At the DFT-HSE06 level, AsF4Li7 (space group I4/mmm, no. 139) shows a calculated band-gap energy of 2.48 eV.
According to DFT-r2SCAN, iron cobalt silicide (FeCoSi) (space group Pnma, no. 62) has an E_f of -0.26 eV/atom.
According to DFT-PBE, potassium nickel chromium fluoride (KNiCrF6) (space group F-43m, no. 216) has an E_f of -2.38 eV/atom.
According to DFT-r2SCAN, yttrium thorium manganese germanide (Y2ThMn4Ge4) (space group I4/mmm, no. 139) has an E_f of -0.66 eV/atom.
According to DFT-r2SCAN, ScGa4 (space group Imma) has a magnetic moment per atom of 0.00 μB/atom.
At the DFT-r2SCAN level, cesium potassium copper phosphide (CsK2Cu3P2) (space group R-3m, no. 166) shows a D_calc of 3.92 g/cc and a cohesive energy (E_coh) of 3.03 eV/atom.
According to DFT-r2SCAN, Ti6Ag2Zn (space group I4/mmm) (no spin) has an E_f of -0.09 eV/atom.
According to HSEsol, ordered ZnTe0.25S0.75 (space group I-42m, no. 121) has a magnetic moment per atom of 0.00 μB/atom.
According to DFT-PBE, the Sm-Pt-Al compound Sm3Pt4Al4 (space group Immm, no. 71) (remark: 4f levels left out) has a calculated band-gap energy of 0.00 eV.
According to DFT-HSE06, silver sulfide (Ag2S) (space group Cmcm, no. 63) has a calculated band-gap energy of 0.70 eV. Experiment gives Ag2S (P21/c) a band gap of 1.1 eV (approximate).
At the DFT-r2SCAN level, the Li-Ba compound Li2Ba (space group I41/amd, no. 141) shows a calculated band-gap energy of 0.00 eV.
At the DFT-PBE level, gadolinium beryllium boride (Gd2BeB7) (space group Pmc21, no. 26) shows an elastic shear modulus of 117 GPa and an elastic modulus (E) of 278 GPa.
According to DFT-r2SCAN, barium tin technetium oxide (Ba2SnTcO6) (space group P4/mmm, no. 123) has a D_calc of 7.16 g/cc, a decomposition energy (negative if stable) of 11 meV per atom and a cohesive energy (E_coh) of 5.49 eV/atom.
At the DFT-r2SCAN level, cobalt phosphide (Co3P) (space group Pnma, no. 62) shows a calculated band-gap energy of 0.00 eV.
According to r²SCAN+U, tungsten chloride (WCl3) (space group R-3c, no. 167) has an E_f of -0.98 eV/atom.
At the DFT-r2SCAN level, lithium manganese mercury oxide (Li2Mn2Hg13O3) (space group P2/m, no. 10) shows a maximum on-site magnetic moment of 3.97 Bohr magnetons, a μ_0M of 0.00 T, an abs((N_↑ − N_↓)/(N_↑ + N_↓)) at E_F of 0.0 % and a ferromagnetic stabilization energy relative to the lowest competing magnetic order of -48 meV per magnetic atom.
According to r²SCAN+rVV10, NO3Br (space group Pnma) has an E_f of -0.10 eV/atom.
At the r²SCAN+rVV10 level, cesium copper actinium chloride (Cs2CuAcCl6) (space group Fm-3m, no. 225) shows an atomic volume of 30.7 Å³/atom.
According to PBEsol+DMFT at 600 K with a fixed double counting, paramagnetic, γ2-Mn5Al8 (space group R3m) (double counting: fixed, kelvin: 600) has a band gap of the paramagnetic state from DMFT of 0.0 eV, a maximum single-axis long-lived local moment of the paramagnetic phase from DMFT of 2.8 Bohr magnetons and a largest instantaneous local magnetic moment along one axis from DMFT of 3.11 Bohr magnetons.
At the r²SCAN+U level, lithium zinc vanadium oxide (Li2ZnV3O8) (space group R3, no. 146) (element: Li) shows an average Li binding energy of 3.41 eV/atom, an average voltage for complete lithium deintercalation of 3.41 V, a ΔV/V_0 on Li insertion (V_0 = volume of the Li-free host) of 6.8 %, an energy of the fully Li-extracted structure relative to competing phases of 86 meV per atom and an E_hull after complete Li extraction of 86 meV per atom.
According to r²SCAN+U, Cs2CrCl6 (space group I4/mmm) (remark: the magnetic order is undecided) has a magnetic moment per atom of 0.00 μB/atom.
At the r²SCAN+rVV10 level, bismuth selenide (Bi2Se3) (space group P212121, no. 19) shows a calculated band-gap energy of 1.07 eV. In experiments on Bi2Se3 (tetradymite, R-3m), the band gap is 0.27 eV (298 K).
At the DFT-r2SCAN level, C3CuLi2N3 (space group Cm, no. 8) shows a D_calc of 2.20 g/cc and a cohesive energy (E_coh) of 5.05 eV/atom.
At the r²SCAN+U level, barium cobalt iron oxide (Ba2CoFe2O7) (space group P-421m, no. 113) shows a stabilisation energy of the lowest-energy order found (collinear or non-collinear) with respect to the candidate's own magnetic order of 1.8 meV per magnetic atom, a frozen-geometry noncollinear (NCL) energy gain of 1.7 meV per magnetic atom, an angle between the nearest non-collinear spins of 149 deg, an E(lowest collinear) − E(noncollinear) of 1.8 meV per magnetic atom, an energy gain of noncoplanar order over the lowest coplanar or collinear state of 0.9 meV per magnetic atom and a stabilization energy of the lowest collinear or noncollinear state relative to the ferromagnet of 275 meV per magnetic atom.
According to DFT-r2SCAN, magnesium iron tin sulfide (MgFe2SnS6) (space group P-3m1, no. 164) has a magnetic moment per atom of 0.00 μB/atom.
According to the learned potential PET-MAD, at its own relaxed structure and not DFT's, calcium gallium silicide (CaGaSi) (space group I-4m2, no. 119) has a volume per atom (ML potential) of 20.96 Å³/atom, a formation energy predicted by a machine-learning potential of -0.510 eV/atom and an energy relative to competing phases (MLIP) of 35 meV per atom.
According to DFT-PBE, 10H-CSi (space group P3m1, no. 156) has an E_f of -0.20 eV/atom. Experiment gives CSi (cubic, beta, F-43m) a formation enthalpy of -65.3 kJ/mol, or -0.338 eV/atom (298.15 K).
At the DFT-PBE level, the Nd-Mg compound NdMg7 (space group P4/mmm, no. 123) shows a K_0 of 37 GPa.
According to DFT-PBEsol, yttrium thorium hafnium nitride (YThHf2N5) (space group Cm, no. 8) has a magnetic moment per atom of 0.00 μB/atom.
According to r²SCAN+U, silver cobalt fluoride (Ag3Co2F7) (space group P-1, no. 2) has a maximum on-site magnetic moment of 2.61 Bohr magnetons, a μ_0M of 0.00 T and a ferromagnetic stabilization energy relative to the lowest competing magnetic order of -11 meV per magnetic atom.
At the DFT-r2SCAN level, IO6RbRu (space group Imma, no. 74) shows a D_calc of 5.24 g/cc and a cohesive energy (E_coh) of 3.72 eV/atom.
According to DFT-PBE, the La-Rh compound LaRh3 (space group Pm-3m, no. 221) has an atomic volume of 17.7 Å³/atom. In experiments on LaRh3 (R-3m), the volume is 18.06 Å³/atom (diffraction).